Computed values

| compound | symmetry | method | remark | result | observed |
|---|---|---|---|---|---|
| TlAlSe2 | I4/mcm | hybrid DFT (HSE06) | - | calculated E$_{g}$^dir 1.13 eV; ρ$_{calc}$ 6.03 g/cm^3; energy above the lowest-energy combination of other phases 17 meV atom⁻¹ | - |
| Rb$_{2}$CaHf$_{11}$N$_{16}$ | P$\bar{3}$m1, no. 164 | hybrid DFT (HSE06) | - | calculated E$_{g}$^dir 2.62 eV | - |
| Na2S | Pnma | hybrid DFT (HSE06) | - | calculated E$_{g}$^dir 3.23 eV | - |
| BeCN$_{2}$ | Pna2$_{1}$, no. 33 | hybrid DFT (HSE06) | - | calculated E$_{g}$^dir 7.18 eV | - |
| MgInBr$_{3}$ | Pnma, no. 62 | hybrid DFT (HSE06) | - | calculated E$_{g}$^dir 2.88 eV | - |
| CdO | Fm-3m | hybrid DFT (HSE06) | - | calculated E$_{g}$^dir 2.35 eV | smallest direct gap = 2.3 eV (approximate) |
| double perovskite Cs$_{2}$AgInF$_{6}$ | - | hybrid DFT (HSE06) | - | calculated E$_{g}$^dir 4.14 eV | - |
| Rb2PtH6 | Fm-3m | hybrid DFT (HSE06) | - | calculated E$_{g}$^dir 5.08 eV | - |
| thallium tin triiodide | Pnma | r2SCAN+rVV10 | - | calculated E$_{g}$^dir 2.20 eV | - |
| PbTiO$_{4}$ | P2/c, no. 13 | hybrid DFT (HSE06) | - | calculated E$_{g}$^dir 3.34 eV | - |
| BeGa$_{2}$Br$_{4}$ | P2$_{1}$, no. 4 | hybrid DFT (HSE06) | - | calculated E$_{g}$^dir 3.83 eV | - |
| inverse perovskite LiSrH$_{3}$ | Pm$\bar{3}$m, no. 221 | hybrid DFT (HSE06) | - | calculated E$_{g}$^dir 3.95 eV | - |
| half-Heusler ZrPdPb | F$\bar{4}$3m, no. 216 | hybrid DFT (HSE06) | - | calculated E$_{g}$^dir 1.40 eV | - |
| PrBiOSe$_{2}$ | P4/nmm, no. 129 | hybrid DFT (HSE06) | 4f levels left out | calculated E$_{g}$^dir 0.95 eV | - |
| La$_{2}$CeO$_{5}$ | R$\bar{3}$m, no. 166 | DFT (r2SCAN) | - | calculated E$_{g}$^dir 2.31 eV | - |
| cubic perovskite KPaO$_{3}$ | - | hybrid DFT (HSE06) | - | calculated E$_{g}$^dir 5.36 eV | - |
| TiCl2F2 | I4/mmm | hybrid DFT (HSE06) | - | calculated E$_{g}$^dir 2.60 eV | - |
| NaOH | Pbcm, no. 57 | hybrid DFT (HSE06) | - | calculated E$_{g}$^dir 5.39 eV | - |
| TlBiF8 | P1 | hybrid DFT (HSE06) | - | calculated E$_{g}$^dir 3.29 eV | - |
| SrTiO3 | Cmcm | hybrid DFT (HSE06) | - | calculated E$_{g}$^dir 3.49 eV | SrTiO3 (cubic perovskite, Pm-3m): smallest direct gap = 3.77 eV (single crystal, 300 K, spectroscopic ellipsometry) |
| AuAlI$_{4}$ | I$\bar{4}$, no. 82 | hybrid DFT (HSE06) | - | calculated E$_{g}$^dir 3.42 eV | - |
| CsCaHfF$_{7}$ | Cmcm, no. 63 | hybrid DFT (HSE06) | - | calculated E$_{g}$^dir 8.99 eV | - |
| ordered Ge$_{0.75}$Si$_{0.25}$O$_{2}$ | P3$_{2}$21, no. 154 | hybrid DFT (HSE06) | - | calculated E$_{g}$^dir 5.88 eV | - |
| GaOBr | Pca2$_{1}$, no. 29 | hybrid DFT (HSE06) | - | calculated E$_{g}$^dir 3.30 eV | - |
| tetragonal BiOCl | P4/nmm, no. 129 | hybrid DFT (HSE06) | - | calculated E$_{g}$^dir 4.08 eV | smallest direct gap = 3.5 eV (298 K, optical absorption) |
| Cs2LiSbCl6 | #225 | hybrid DFT (HSE06) | - | calculated E$_{g}$^dir 4.16 eV | - |
| Zn$_{2}$ScNbN$_{4}$ | Pm, no. 6 | DFT (r2SCAN) | - | calculated E$_{g}$^dir 1.86 eV | - |
| CsScMo$_{2}$O$_{8}$ | P$\bar{3}$m1, no. 164 | hybrid DFT (HSE06) | - | calculated E$_{g}$^dir 5.20 eV | - |
| Li$_{2}$SiTe$_{3}$ | Cmc2$_{1}$, no. 36 | hybrid DFT (HSE06) | - | calculated E$_{g}$^dir 2.28 eV | - |
| Lu$_{2}$W$_{3}$O$_{12}$ | R$\bar{3}$c, no. 167 | DFT (r2SCAN) | - | calculated E$_{g}$^dir 5.12 eV | - |
| HfSnS$_{3}$ | Pnma, no. 62 | hybrid DFT (HSE06) | - | calculated E$_{g}$^dir 1.67 eV | - |
| BC$_{2}$N | R3m, no. 160 | hybrid DFT (HSE06) | - | calculated E$_{g}$^dir 7.25 eV | - |